DFT results

Crystal & Space group & Method & Cell volume per atom [Å^3/atom] & experimental value \\
\hline
KCr$_3$O$_8$ & C2/m, #12 & PBE & 15.7 & volume = 14.89 Å³/atom (diffraction) \\
TaCI & C2/m, #12 & r²SCAN+rVV10 & 19.5 & - \\
Cu$_2$HgHfTe$_4$ & Pma2, #28 & HSEsol & 28.9 & - \\
HgS (mercury sulfide) & Cmcm, #63 & r²SCAN+rVV10 & 25.9 & HgS (F-43m): volume = 25.05 Å³/atom (diffraction) \\